According to DD-r2SCANH with spin-orbit coupling, TlBiO2 (space group C2/c, monoclinic) has a calculated band-gap energy of 2.19 eV.
According to PBE, a ThGa(010) slab (space group Cmcm, orthorhombic) has a γ_surf of 0.95 J/m².
According to r2SCAN, CsSbF6 (space group R-3) has a volume per atom of 18.1 Å^3/atom. In the lab, it shows a volume of 18.62 Å³/atom (diffraction).
At the r2SCAN+rVV10 level, Tl2CdSe2 (space group P-4m2, tetragonal) shows a volume per atom of 28.7 Å^3/atom.
According to VASP (PBE, rigid bands), the Br/Si4/H stack (strain +1.5%, 1.6E13 holes/cm²) has a Stark shift of the band gap of 33 meV and a capacitive equivalent oxide thickness (CET) of 1.53 nm.
At the HSE06, with the vacuum from r2SCAN+rVV10 level, the (001) face of zavaritskite (BiOF) shows an ionisation energy (IE) of the most stable crystal face calculated with HSE06 of 7.35 eV and an electron affinity χ calculated with HSE06 of 2.82 eV.
According to r2SCAN+rVV10, ThSnF6 (space group P21, monoclinic) has a net spin moment of 0.00 Bohr magnetons per atom.
At the rev-vdW-DF2 level, a HgF2(0001) slab (space group P-3m1, trigonal) shows a valence band maximum below the vacuum level of 8.28 eV.
According to r2SCAN, L12 TaIr3 (space group Pm-3m) has a formation energy per atom of -0.75 eV/atom.
According to PBEsol (on a learned potential's structures, which DFT didn't relax again where its forces were small, with any size correction from that potential's own relaxations), Ca2AsBr (space group I41/amd) (ion: Ca, by: vacancy, directions: 3) has a 3D Ca vacancy migration barrier of 1.51 eV.
According to HSE06, TlSc2PS2 (space group P-3m1) has a calculated minimum direct band gap of 1.96 eV.
At the r2SCAN+rVV10 level, a NiGe2(111) slab (space group Fm-3m, cubic) (spin-restricted) shows an E_vac − EF of 4.59 eV.
At the r2SCAN level, TaNi6Sn (space group Pmm2, orthorhombic) shows a net spin moment of 0.00 Bohr magnetons per atom.
According to r2SCAN+D4, a BOF(010) slab (space group Pmn21, orthorhombic) has a γ_surf of 0.11 J/m².
According to r2SCAN, a Mg3Al2O6(10-1) slab (space group C2/m, monoclinic) has a valence band maximum below the vacuum level of 5.59 eV.
According to r2SCAN, ZrSBr (space group F-43m) has a max. atomic moment of 0.24 μB, a magnetic polarization J of 0.00 T and an energetic preference for ferromagnetism over the lowest-lying alternative ordering of -8.5 meV per magnetic atom.
According to r2SCAN, LiTaN2 (space group R-3m) has a D_calc of 8.61 g/cm^3 and an E_coh of 6.01 eV/atom.
At the PBE with spin-orbit coupling, by independent particles and with the shift to HSE06's gap, at 193 nm level, KSiBO4 (space group P31c, trigonal) (gap: HSE06, wavelength: 193, thickness: 500) shows a refractive index at 193 nm including spin-orbit coupling (for photon energies below the direct gap) of 1.73 and a Δn at 193 nm (with SOC, for hν < direct Eg) of 0.001.
At the r2SCAN level, BaPuN2 (space group R-3m, rhombohedral) shows a formation energy per atom of -1.18 eV/atom.
At the PBE level, the (102) surface of LaRuPO (space group P4/nmm) shows an E_vac − EF of 3.65 eV.
At the HSE06 defect energies in mass action level, SiC (polytype 4H, dopant Al, dopant concentration 10^19.25/cm³, growth temp. 1870 °C, anion share 1) shows a log₁₀ of the hole density in cm⁻³ of 18.06, a log10 of the compensating charge density in e/cm³ of 14.91 and a supersaturation in energy terms of -0.514 eV.
According to r2SCAN, Ti2TcCo (space group Fm-3m, cubic) has a net spin moment of 0.00 Bohr magnetons per atom.
According to r2SCAN+rVV10, CaAl2Si2-type BaCd2As2 has a net spin moment of 0.00 Bohr magnetons per atom.
According to r2SCAN+rVV10, Ba2PdF6 (space group Cmce, orthorhombic) has a D_calc of 5.68 g/cm^3, a formation energy ΔEcp relative to the most competing phases of -4 meV atom⁻¹ and an E_coh of 4.88 eV/atom.